First-principles data

At the EV93 level, orthorhombic lanthanum gallate shows a calculated maximum gap around the Fermi energy of 4.028 eV and a calculated energy gap between occupied and unoccupied states of 4.028 eV. Measurements on it find a band gap of 4.4 eV.

At the RS-DDH level, Na_Li in LiFeSiO4 (Pc) (1 out of 4) shows a calculated maximum gap around the Fermi energy of 5.351 eV, a calculated energy gap between occupied and unoccupied states of 5.351 eV, a total spin magnetic moment of the cell of 20 μB and a maximum site-projected spin moment of 4.027 μB.

According to HSE06, P_N (site 2 of 3) in YWN3 (Pm) (1 out of 21) has a calculated maximum gap around the Fermi energy of 1.575 eV and a calculated energy gap between occupied and unoccupied states of 1.575 eV.

At the r2SCAN level, neutral V_N (next to 2 Mg, 2 Sc and 1 Sn) in MgSc2SnN4 (Pmm2) (32-atom supercell) shows a calculated maximum gap around the Fermi energy of 1.770 eV and a calculated energy gap between occupied and unoccupied states of 0.000 eV.

At the AM05 level, Ge_P in Tl3PO4 (thallium(I) phosphate) (P6_3) (1 out of 4) shows a calculated maximum gap around the Fermi energy of 2.575 eV and a calculated energy gap between occupied and unoccupied states of 0.000 eV.

According to OFR2, SnGe7Se7Te (Pm) has a calculated maximum gap around the Fermi energy of 0.783 eV and a calculated energy gap between occupied and unoccupied states of 0.783 eV.

At the PBEsol level, Sb_S (site 2 of 3) in Y3CuSiS7 (P6_3) (1 out of 14) shows a calculated maximum gap around the Fermi energy of 0.961 eV and a calculated energy gap between occupied and unoccupied states of 0.000 eV.

At the HSE06 level, Y4N2STe2 (C2/m) shows a calculated maximum gap around the Fermi energy of 1.572 eV and a calculated energy gap between occupied and unoccupied states of 1.572 eV.

According to r2SCAN+D3(BJ)-ATM, In6P5As (Pmm2) has a calculated maximum gap around the Fermi energy of 0.814 eV and a calculated energy gap between occupied and unoccupied states of 0.814 eV.

According to HISS, neutral P_Sb (site 2 of 5) in In5AlPSb5 (P1) (36-atom supercell) has a calculated maximum gap around the Fermi energy of 0.553 eV and a calculated energy gap between occupied and unoccupied states of 0.553 eV.

At the HSE06 level, neutral F_i in Ga5AlN6 (Pmm2) (48-atom supercell) shows a calculated maximum gap around the Fermi energy of 3.235 eV and a calculated energy gap between occupied and unoccupied states of 0.000 eV.

At the HISS level, neutral H_i in Fr2ZnTe2 (C2/c) (30-atom supercell) shows a calculated maximum gap around the Fermi energy of 1.776 eV, a calculated energy gap between occupied and unoccupied states of 1.776 eV, a total spin magnetic moment of the cell of 1 μB and a maximum site-projected spin moment of 0.816 μB.

At the HSE06 level, neutral V_Ni in AgNi2GaF8 (Cmmm) (24-atom supercell) shows a calculated maximum gap around the Fermi energy of 2.483 eV, a calculated energy gap between occupied and unoccupied states of 1.659 eV, a total spin magnetic moment of the cell of 4 μB and a maximum site-projected spin moment of 1.812 μB.

At the PBE0+SOC level, Ag2CdSiSe3Te (Cm) shows a calculated maximum gap around the Fermi energy of 1.869 eV and a calculated energy gap between occupied and unoccupied states of 1.869 eV.

According to PBEsol, Cr_Ta in M'-gadolinium tantalate (1 out of 4) has a calculated maximum gap around the Fermi energy of 1.191 eV and a calculated energy gap between occupied and unoccupied states of 0.105 eV.

At the PBEsol level, Ge substituting for O (site 2 of 3) in Ba2LaRuO6 (P-1) (1 in 18) (remark: not the ground state; doubtful: two programs disagree under PBEsol) shows a calculated maximum gap around the Fermi energy of 0.596 eV.

According to HSE06, a neutral Cu interstitial in Cu3TeS3F (R3m) (32-atom cell) has a calculated maximum gap around the Fermi energy of 0.287 eV and a calculated energy gap between occupied and unoccupied states of 0.000 eV.

At the HSEsol level, Ga substituting for V in Ni3V2O8 (Cmce) (1 in 4) shows a calculated maximum gap around the Fermi energy of 0.829 eV, a calculated energy gap between occupied and unoccupied states of 0.649 eV, a total spin magnetic moment of the cell of 10 μB and a maximum site-projected spin moment of 1.701 μB. In experiments on undoped Ni3V2O8 (Kagome staircase, Cmce), the band gap is 2.29 eV (single crystal, 300 K, optical absorption).

At the HSE06 level, O_N (3-fold site) in NaHf2N3 (P-3m1) (doped with 8.33% oxygen) shows a calculated maximum gap around the Fermi energy of 2.440 eV and a calculated energy gap between occupied and unoccupied states of 0.000 eV.

At the HSE06 level, a neutral O interstitial in Hf2GeSiO8 (Cmmm) (24-atom cell) shows a calculated maximum gap around the Fermi energy of 4.000 eV and a calculated energy gap between occupied and unoccupied states of 4.000 eV.

At the HSE06 level, Cs3As2Cl9 (P-3m1) shows a calculated maximum gap around the Fermi energy of 3.319 eV and a calculated energy gap between occupied and unoccupied states of 3.319 eV.

According to HSE06, Se_Bi (site 3 of 3) in BiTeO4 (C2) (1 out of 4) has a calculated maximum gap around the Fermi energy of 1.585 eV and a calculated energy gap between occupied and unoccupied states of 0.000 eV.

According to PBEsol, Pb_Sn (site 2 of 2) in SnGeO4 (Pmmm) (1 out of 6) has a calculated maximum gap around the Fermi energy of 0.417 eV and a calculated energy gap between occupied and unoccupied states of 0.417 eV.

According to WC, BaMnZnF6 (P312) has a calculated maximum gap around the Fermi energy of 2.126 eV and a calculated energy gap between occupied and unoccupied states of 2.126 eV.